Computed values

Calculations on Ti₃MoSi₂ (space group P4/mmm) with r2SCAN yield a density of 5.450 g/cm³, a mean distance to the nearest neighbour of 2.675 Å, a lattice constant a of 3.305 Å, a lattice constant c of 8.249 Å and a mean distance from the Si site to its 14 nearest neighbours of 2.874 Å. With PBEsol, we obtain for TaPd2 (space group Cmcm) a density of 14.06 g/cm³, a mean distance to the nearest neighbour of 2.693 Å, a lattice constant a of 8.359 Å, a lattice constant b of 4.730 Å, a lattice constant c of 4.706 Å and a mean distance from the Pd site to its 12 nearest neighbours of 2.826 Å. With PBEsol, we obtain for Ru₂Si₃ (diruthenium trisilicide) (space group P6₃/mmc) a density of 6.517 g/cm³, a mean distance to the nearest neighbour of 2.401 Å, a lattice constant a of 3.638 Å, a lattice constant c of 12.73 Å and a mean distance from the Ru site to its 8 nearest neighbours of 2.494 Å. In experiments on Ru2Si3 (Pbcn), the density is 7 g/cm³. Calculations on KAuO (space group I4/mmm) with HSE06 yield a density of 6.266 g/cm³, a mean distance to the nearest neighbour of 2.264 Å, a lattice constant a of 9.820 Å, a lattice constant c of 5.541 Å and a mean distance from the Au site to its 2 nearest neighbours of 2.026 Å. With r2SCAN, we obtain for rhombohedral barium titanium oxide a density of 5.961 g/cm³, a mean distance to the nearest neighbour of 2.068 Å, a lattice constant a of 5.677 Å, a lattice constant c of 6.982 Å and a mean distance from the Ba site to its 6 nearest neighbours of 2.811 Å. When BaTiO3 (R3m) is measured, a = 5.654, c = 6.954 Å (diffraction). When BaTiO3 (tetragonal, P4mm) is measured, the density is 6.02 g/cm³ (calculated from crystal structure). Calculations on La₂GaSi₂Ge (space group P6̄m2) with r2SCAN yield a density of 5.808 g/cm³, a mean distance to the nearest neighbour of 2.709 Å, a lattice constant a of 4.231 Å, a lattice constant c of 8.784 Å and a mean distance from the Si site to its 3 nearest neighbours of 2.443 Å. Calculations on GeSi2C3 (space group P3m1) with r2SCAN yield a density of 4.204 g/cm³, a mean distance to the nearest neighbour of 1.902 Å, a lattice constant a of 3.128 Å, a lattice constant c of 15.37 Å and a mean distance from the Ge site to its 4 nearest neighbours of 1.945 Å. With r2SCAN, we obtain for MgHg2SSe2 (space group Immm) a density of 7.716 g/cm³, a lattice constant a of 3.994 Å, a lattice constant c of 12.14 Å and a mean distance from the Hg site to its 6 nearest neighbours of 2.838 Å. Calculations on Cu₂SnSTe₂ (space group Cmc2₁) with r2SCAN yield a density of 5.762 g/cm³, a mean distance to the nearest neighbour of 2.419 Å, a lattice constant a of 12.54 Å, a lattice constant b of 7.138 Å, a lattice constant c of 6.864 Å and a mean distance from Te to its 4 nearest neighbours of 2.630 Å. Calculations on TiVAl₆ (space group P4/mmm) with r2SCAN yield a density of 3.599 g/cm³, a mean distance to the nearest neighbour of 2.673 Å, a lattice constant a of 3.781 Å, a lattice constant c of 8.417 Å and a mean distance from the Ti site to its 12 nearest neighbours of 2.798 Å. With r2SCAN, we obtain for GaPS₂Se₂ (space group C2) a density of 3.592 g/cm³, a mean distance to the nearest neighbour of 2.152 Å, a lattice constant a of 8.112 Å, a lattice constant b of 9.054 Å, a lattice constant c of 5.641 Å and a β of the conventional cell of 133.9 °. With r2SCAN, we obtain for MgInZr₈Ag₂ (space group I4/mmm) a density of 6.813 g/cm³, a mean distance to the nearest neighbour of 3.088 Å, a lattice constant a of 4.536 Å, a lattice constant c of 25.70 Å and a mean distance from the Ag site to its 12 nearest neighbours of 3.083 Å. With r2SCAN, we obtain for ordered Cd₀.₂₅Hg₀.₇₅S₀.₇₅Te₀.₂₅ (space group R3m) a density of 6.929 g/cm³, a mean distance to the nearest neighbour of 2.592 Å, a lattice constant a of 8.582 Å, a lattice constant c of 10.57 Å and a mean distance from S to its 4 nearest neighbours of 2.590 Å. With r2SCAN, we obtain for AgAlSeTe (space group I2₁2₁2₁) a density of 5.136 g/cm³, a mean distance to the nearest neighbour of 2.539 Å, a lattice constant a of 6.112 Å, a lattice constant b of 6.310 Å, a lattice constant c of 11.45 Å and a mean distance from the Al site to its 4 nearest neighbours of 2.514 Å. Calculations on Mg₂ZnCo₂O₅ (space group Imm2) with r2SCAN yield a density of 4.384 g/cm³, a mean distance to the nearest neighbour of 1.965 Å, a lattice constant a of 3.223 Å, a lattice constant b of 16.08 Å, a lattice constant c of 4.559 Å and a mean distance from the Co site to its 4 nearest neighbours of 1.979 Å. With HSE06, we obtain for KAuBr2 (space group P63/mmc) a density of 3.569 g/cm³, a mean distance to the nearest neighbour of 2.642 Å, a lattice constant a of 5.273 Å, a lattice constant c of 15.30 Å and a mean distance from the Br site to its first shell of neighbours of 2.402 Å. With r2SCAN, we obtain for Nb2Ge (space group P-62m) a density of 8.359 g/cm³, a mean distance to the nearest neighbour of 2.661 Å, a lattice constant a of 7.178 Å, a lattice constant c of 3.452 Å and a mean distance from the Ge site to its first shell of neighbours of 2.699 Å. With HSE06, we obtain for Ra₂SrS₃ (space group Immm) a density of 5.315 g/cm³, a mean distance to the nearest neighbour of 3.145 Å, a lattice constant a of 4.513 Å, a lattice constant b of 6.449 Å, a lattice constant c of 13.65 Å and a mean distance from the Ra site to its 6 nearest neighbours of 3.256 Å. With r2SCAN, we obtain for PbHg₄SeTe₄ (space group R3m) a density of 7.319 g/cm³, a mean distance to the nearest neighbour of 2.842 Å, a lattice constant a of 4.608 Å, a lattice constant c of 59.19 Å and a mean distance from the Pb site to its 4 nearest neighbours of 3.094 Å. Calculations on HfMo₃Zr₂C₂N₄ (space group Amm2) with r2SCAN yield a density of 8.955 g/cm³, a mean distance to the nearest neighbour of 2.172 Å, a lattice constant a of 4.495 Å, a lattice constant b of 4.503 Å, a lattice constant c of 13.36 Å and a mean distance from Hf to its 6 nearest neighbours of 2.231 Å. Calculations on Pb₅Au₂O₈ (space group I4/mmm) with r2SCAN yield a density of 10.87 g/cm³, a mean distance to the nearest neighbour of 2.203 Å, a lattice constant a of 8.425 Å, a lattice constant c of 6.703 Å and a mean distance from the Pb site to its 8 nearest neighbours of 2.724 Å. With r2SCAN, we obtain for half-Heusler TiPtGe (space group F-43m) (+0.8% biaxial strain in the (001) plane) a density of 9.889 g/cm³, a mean distance to the nearest neighbour of 2.582 Å, a shortest distance from Pt to its first shell of neighbours of 2.582 Å, a longest distance from Pt to its first shell of neighbours of 2.582 Å and a strain normal to the (001) plane of -0.956 %. Calculations on A15 Zr3Au (space group Pm-3n) with r2SCAN yield a density of 9.341 g/cm³, a mean distance to the nearest neighbour of 2.837 Å, a lattice constant a of 5.510 Å and a mean distance from Zr to its 14 nearest neighbours of 3.202 Å. Experimentally, Zr3Au (Pm-3n) has a = 5.482 Å (A15). With r2SCAN, we obtain for Pt3Cu5 (space group R-3m) (remark: doubtful: two programs disagree under PBEsol) a density of 14.23 g/cm³.